[r2SCAN meta-GGA] MgCdSe2 in R3m: atomic volume = 28 Å³ per atom
[HSE06 hybrid DFT] rhombohedral BFO, -2% biaxial strain parallel to (10-10): atomic volume = 12 Å³ per atom; vs measured: unstrained BiFeO3 (R3c): volume = 12.47 Å³/atom (295 K, diffraction)
[DFT-LDA] orthorhombic MgHg2Te3 in #44, pressurized to 6 GPa: atomic volume = 30 Å³ per atom
[SCAN+rVV10] rhombohedral MgIn2SiO6 in #148: atomic volume = 10 Å³ per atom
[PBE0] monoclinic CsCl2 in #12: atomic volume = 43 Å³ per atom
[r2SCAN+SOC] trigonal TiNb2Ru2N5 in #156: atomic volume = 10 Å³ per atom
[r2SCAN+D3(BJ)] Au2CdHfSe2Te2 in Fmm2: atomic volume = 29 Å³ per atom
[HSE06 hybrid DFT] Rh2O3(II)-type indium sesquioxide: atomic volume = 12 Å³ per atom; vs measured: In2O3 (R-3c): volume = 12.61 Å³/atom (diffraction)
[SevenNet-0 (machine-learned potential)] rhombohedral CdNiC2O6 in #148, -1% biaxial strain parallel to (0001): atomic volume = 11 Å³ per atom
[DFT-LDA] TiMnCoSn in F-43m, +3% biaxial strain in the (001) plane: atomic volume = 14 Å³ per atom
[DFT (PBEsol)] monoclinic Ba3ZnCdSb4 in #8: atomic volume = 33 Å³ per atom
[r2SCAN meta-GGA] hexagonal V2GaC in #194, -1.5% biaxial strain parallel to (0001): atomic volume = 12 Å³ per atom
[PET-OMAD-S+D3(BJ) (machine-learned potential)] monoclinic ScBiAs2Se4Te2 in #8: atomic volume = 24 Å³ per atom
[DFT (PBEsol)] monoclinic Sr2ZnO2Br2 in #12: atomic volume = 21 Å³ per atom
[HSE06 hybrid DFT] trigonal Sn4Si3C in #156, +2.25% biaxial strain parallel to (0001): atomic volume = 25 Å³ per atom
[DFT (PBEsol)] Hf4TaW3Si4 in I-42m: atomic volume = 17 Å³ per atom